PBE+D3(BJ) predicts that Al4Se3S [P3m1] (+3% biaxial strain in the (0001) plane, other dimensions held) has a directionally averaged hole effective mass (harmonic mean) of 0.481 m_0, an elastic strain energy of 15.18 meV/atom and a mean biaxial stress (tension positive) of 3.281 GPa.
DFT-PBE gives EuPdPtAs$_2$ [P4/nmm] (+3% biaxial strain in the (001) plane) a mean atomic volume of 20.4 Å3/atom.
PBE+D3 gives strontium oxide [P6$_3$/mmc] (started as P63/mmc) a mean atomic volume of 20.5 Å3/atom. Experimentally, SrO (Fm-3m) has a volume of 17.19 Å³/atom (298 K, diffraction).
DFT-PBEsol predicts that In2NBr [R3m] (at 1 GPa) has a mean atomic volume of 22.7 Å3/atom.
MACE-MPA-0+D3(BJ) (machine-learned potential) predicts that Pb2ZrSnO6 [Amm2] (remark: without LO-TO splitting) has a highest optical phonon frequency at Γ of 731 cm^-1.
DFT-PBEsol gives FePt2Ni3 [P4/mmm] (+1% biaxial strain in the (001) plane) a total magnetic moment per atom of 0.88 μB per atom.
PET-OMat-S (machine-learned potential) predicts that TaTiCrC [P$\bar{3}$m1] has a bulk elastic modulus of 200 GPa.
GFN1-xTB (tight binding) predicts that ordered Si$_{0.125}$Ge$_{0.875}$ [Amm2] (+1% uniaxial strain along [010]) has an elastic strain energy of 0.672 meV/atom and a uniaxial tensile stress (negative in compression) of 0.843 GPa.
MACE-MPA-0 (machine-learned potential) predicts that NbNO$_5$ [P4/nmm] has a mean atomic volume of 11.4 Å3/atom.
DFT-PBEsol gives KBaI$_2$Br [P4/mmm] a crystal density of 3.100 g/cm³, an average nearest-neighbor distance of 3.470 Å, a length of lattice vector a of 6.666 Å, a unit-cell parameter c of 6.149 Å and an average distance from the Ba site to its 6 nearest neighbors of 3.247 Å.
PBE+D3(BJ) predicts that In$_3$Sb$_3$SeTe$_8$ [Cm] (+1.6% biaxial strain in the (001) plane) has a mean atomic volume of 30.6 Å3/atom.
DFT-PBE gives IrPtGeSi [Pm] a formation energy per atom of -0.55 eV atom⁻¹.
SCAN predicts that C15 SrIr$_2$ (+1% biaxial strain in the (001) plane) has a D(E) averaged from about 0.2 eV below to about 0.2 eV above E$_F$ of 1.032 states/eV per atom.
DFT-r2SCAN predicts that Ge$_2$BiSb$_3$Te$_8$ [Cm] (at 2 GPa) has a longest Sb–neighbour distance in the first coordination sphere of 3.250 Å and a volume change of -5.199 %.
DFT-PBEsol predicts that Mg$_2$LaTe$_3$F [P$\bar{6}$m2] (remark: without LO-TO splitting) has a highest optical phonon frequency at Γ of 282 cm^-1.
DFT-PBEsol predicts that ordered Cd$_{0.5}$Zn$_{0.5}$S [P3m1] (+4.5% biaxial strain in the (0001) plane) has a conduction-band effective mass of 0.12 m_0.
SevenNet-0 (machine-learned potential) predicts that Ba$_4$PbO$_5$ [I4/mmm] has a formation energy per atom of -2.25 eV atom⁻¹.
DFT-PBE gives an atomically thin sheet of ordered MnSe$_{0.5}$Te$_{0.5}$ (remark: not the ground state) a D(E) averaged from about 0.2 eV below to about 0.2 eV above E$_F$ of 0.937 states/eV per atom, a near-E$_F$ spin polarization of 33.24 % and a largest single-site spin moment (m$_{max}$) of 2.360 μ_B.
DFT-PBEsol predicts that ordered Ge$_{0.5}$Sn$_{0.5}$O$_2$ [Cmmm] has a longest Sn–neighbour distance in the first coordination sphere of 2.080 Å.
DFT-PBEsol gives ordered Ge$_{0.125}$Si$_{0.875}$ [Pmm2] a polycrystalline transverse sound velocity of 4.688 km/s and a Debye temperature from elastic constants of 566.2 K.
PW91 predicts that face-centered cubic gold has a D(E) averaged from about 0.2 eV below to about 0.2 eV above E$_F$ of 0.290 states/eV per atom and an average electron speed at the Fermi level of 13.31 10⁵ m/s.
DFT-r2SCAN gives titanium digermanide [P6/mmm] (remark: doubtful) a total DOS at the Fermi energy of 0.536 states/eV per atom.
DFT-PBE predicts that NiAs-type molybdenum mononitride [P6$_3$/mmc] has a D(E) averaged from about 0.2 eV below to about 0.2 eV above E$_F$ of 0.844 states/eV per atom and an average electron speed at the Fermi level of 3.486 10⁵ m/s.
DFT-PBEsol gives SnWSeTe$_3$ [P3m1] (at 3 GPa) a D(E) averaged from about 0.2 eV below to about 0.2 eV above E$_F$ of 0.407 states/eV per atom.
DFT-PBEsol gives Nb3RuN4 [P3m1] (-0.75% biaxial strain in the (0001) plane) a length of lattice vector a of 3.082 Å, a unit-cell parameter c of 10.13 Å, a crystal density of 8.683 g/cm³, an average nearest-neighbor distance of 2.124 Å, a minimum distance from Nb to its nearest neighbors of 2.139 Å and a longest Nb–neighbour distance in the first coordination sphere of 2.296 Å.
PET-OMat-S (machine-learned potential) gives CdZnSi [P-6m2] (at 8 GPa) (remark: doubtful: it relaxed to a cell whose proportions differ from the given one's by over 8%) a mean atomic volume of 17.2 Å3/atom.
DFT-PBEsol predicts that NiB [P63/mmc] (+3% biaxial strain in the (0001) plane) has a length of lattice vector a of 3.443 Å, a unit-cell parameter c of 3.339 Å, a crystal density of 6.733 g/cm³, an average nearest-neighbor distance of 1.913 Å, a minimum distance from Ni to its nearest neighbors of 2.156 Å and a longest Ni–neighbour distance in the first coordination sphere of 2.156 Å. Measurements on unstrained NiB (CrB type, Cmcm) find a density of 7.13 g/cm³.
HSE06@PBE predicts that an atomically thin sheet of arsenic selenide (on the lattice of Sb2Se3) has a calculated direct band gap of 0.930 eV.
DFT-PBEsol predicts that cesium hydride [Pm$\bar{3}$m] has a crystal density of 4.311 g/cm³, an average nearest-neighbor distance of 3.224 Å, a length of lattice vector a of 3.722 Å and an average distance from the H site to its 8 nearest neighbors of 3.224 Å. When it is measured, a = 3.82 Å (powder, 100 K). When CsH (rock salt, Fm-3m) is measured, the density is 3.41 g/cm³ (X-ray density).
DFT-PBE gives thortveitite-type scandium disilicate a minimum distance from Sc to its nearest neighbors of 2.100 Å and a longest Sc–neighbour distance in the first coordination sphere of 2.209 Å.
DFT-PBE gives ordered In$_{0.5}$Al$_{0.5}$Sb [R3m] (-1% uniaxial strain along [0001]) a lowest zone-centre optic mode frequency (negative when imaginary) of 39.83 cm^-1.
revPBE gives ordered In$_{0.5}$Al$_{0.5}$N [P3m1] (+1.5% biaxial strain in the (0001) plane, other dimensions held) a calculated band gap of 0.90 eV. When In0.5Al0.5N (alloy, wurtzite, P63mc) is measured, the optical gap is 2.56 eV (film, sputtered on sapphire, degenerate n-type 10^20-10^21 cm-3, Burstein-Moss shifted).